AlGaScN3 (Imm2), (010) facet, thickness t = 6.6 Å; HSEsol; theoretical E_gap: 3.03 eV
Ti2SO (Imm2), (010) facet, thickness t = 6.1 Å; DFT (PBE); theoretical E_gap: 0.00 eV
indium monotelluride (P63/mmc); HSE06@PBE; theoretical E_gap: 0.92 eV [experiment: InTe (P63/mmc): band gap = 1.8 eV (film, 2 layers, scanning tunnelling spectroscopy)]
tellurium-I, (0001) facet, thickness t = 6.0 Å; RPBE+D3; theoretical E_gap: 0.47 eV [experiment: bulk Te (P3121): band gap = 0.33 eV]
Sn3S2Se4 (Cm), freestanding sheet, 2 monolayers; optB88-vdW; theoretical E_gap: 0.74 eV
MnTe (P63/mmc), (11-20) surface, 6.2 Å film; HSEsol (remark: not the ground state); theoretical E_gap: 0.00 eV [experiment: MnTe (P63/mmc): band gap = 1.3 eV (roughly, an indirect gap, at liquid-helium temperature, on a bulk sample)]
ordered AlP0.6Sb0.4 (Cm); MS2; theoretical E_gap: 1.01 eV
Cd6S5Se (P1); HSE06@PBE; theoretical E_gap: 1.86 eV
magnesium alanate (P-3m1), freestanding sheet, 1 layer thick; DFT (LDA); theoretical E_gap: 4.41 eV
B1 sodium bromide; DFT (PBE); theoretical E_gap: 4.08 eV [experiment: band gap = 7.4 eV]
ordered In0.75Ga0.25Se0.75S0.25 (Pm), freestanding sheet, 1 layer thick; HSE06@PBE; theoretical E_gap: 2.35 eV
B3 aluminum antimonide, (110) facet, thickness t = 8.8 Å; HSE06@PBE; theoretical E_gap: 1.35 eV [experiment: bulk AlSb (sphalerite, F-43m): band gap = 1.58 eV (300 K, indirect)]